La2Pd2Pb (P4/mbm): theory against experiment

Lattice constant a
- calculated, r2SCAN: 8.038 Å
- calculated, PBEsol: 7.955 Å
- measured: 7.951 Å (diffraction)

Volume
- calculated, PBEsol: 24.32 Å³/atom
- calculated, r2SCAN: 25.3 Å³/atom
- calculated, PBE: 25.69 Å³/atom
- calculated, r2SCAN+rVV10: 24.87 Å³/atom
- calculated, PET-MAD-S 1.6 (machine-learned potential): 25.73 Å³/atom
- measured: 24.87 Å³/atom (diffraction)

Lattice constant c
- calculated, r2SCAN: 3.917 Å
- calculated, PBEsol: 3.844 Å
- measured: 3.934 Å (diffraction)